Simulation summary

Calculations on wurtzite BAs ((0001)-plane biaxial strain: +2%, cell clamped out of plane) with GW (G0W0 from PBE) yield a theoretical band gap of 1.66 eV. As measured, unstrained BAs (cubic (zinc blende), F-43m) has a band gap of 1.82 eV (single crystal, 300 K, UV-visible absorption). Calculations on ScSi₂TaO₈ (space group I4̄) with PBE yield a formation energy of -2.87 eV per atom.